r²SCAN+rVV10 gives La3AgSnSe7 in P63 a bulk modulus of 56 GPa.
r2SCAN meta-GGA gives TaV5C4 in C2/m a bulk modulus of 244 GPa.
In experiments on La2Sn2O7 (Fd-3m), the bulk modulus is 190 GPa (polycrystal, ultrasonic resonance). r2SCAN meta-GGA gives La$_{2}$Sn$_{2}$O$_{7}$ in Fd-3m a bulk modulus of 177 GPa.
r2SCAN meta-GGA gives Mg$_{2}$InSbO$_{6}$ in R3 a bulk modulus of 167 GPa.
DFT (PBEsol) gives Li$_{6}$Au in Cmcm a bulk modulus of 21 GPa.
r2SCAN meta-GGA predicts that V$_{2}$NiAs$_{3}$ in C2/m has a bulk modulus of 113 GPa.
r2SCAN meta-GGA predicts that brownmillerite-type Sr$_{2}$In$_{2}$O$_{5}$ has a bulk modulus of 111 GPa.
r2SCAN meta-GGA predicts that Ga$_{2}$SiSe in I-42d has a bulk modulus of 64 GPa.
r2SCAN meta-GGA gives Y$_{4}$PtAl in F-43m a bulk modulus of 67 GPa.
r2SCAN meta-GGA gives TbV$_{4}$Fe$_{8}$ in I4/mmm a bulk modulus of 134 GPa.
r2SCAN meta-GGA gives Y$_{2}$ZnS$_{4}$ in Pnma a bulk modulus of 70 GPa.
r2SCAN meta-GGA predicts that Mg3NF3 in Pm-3m has a bulk modulus of 120 GPa.
r2SCAN meta-GGA predicts that Zr$_{2}$CuAl$_{5}$ in Pbam has a bulk modulus of 116 GPa.
r2SCAN meta-GGA predicts that SrIn$_{5}$O$_{8}$ in F-43m has a bulk modulus of 134 GPa.
r2SCAN meta-GGA predicts that SrGaP in Cmcm has a bulk modulus of 55 GPa.
r²SCAN+rVV10 gives Sc$_{3}$Te$_{2}$S$_{2}$ in C2/m a bulk modulus of 63 GPa.
r2SCAN meta-GGA predicts that Hf$_{4}$Zr$_{3}$N$_{8}$ in C2/m has a bulk modulus of 243 GPa.
DFT (PBEsol) gives ZrGe$_{2}$ in Cmcm a bulk modulus of 121 GPa.
r2SCAN meta-GGA predicts that YbHg$_{2}$ in P6/mmm has a bulk modulus of 54 GPa.
r2SCAN meta-GGA predicts that C15 CaNi$_{2}$ has a bulk modulus of 101 GPa.
r²SCAN+U predicts that Cu$_{2}$CoO$_{4}$ in Fd-3m has a bulk modulus of 184 GPa.
r²SCAN+rVV10 predicts that BaAuIn$_{2}$Sn in I4mm has a bulk modulus of 56 GPa.
r2SCAN meta-GGA gives Pt$_{5}$Zn$_{2}$Sn in I4/mmm a bulk modulus of 205 GPa.
r2SCAN meta-GGA predicts that Li$_{5}$YS$_{4}$ in P2/m has a bulk modulus of 49 GPa.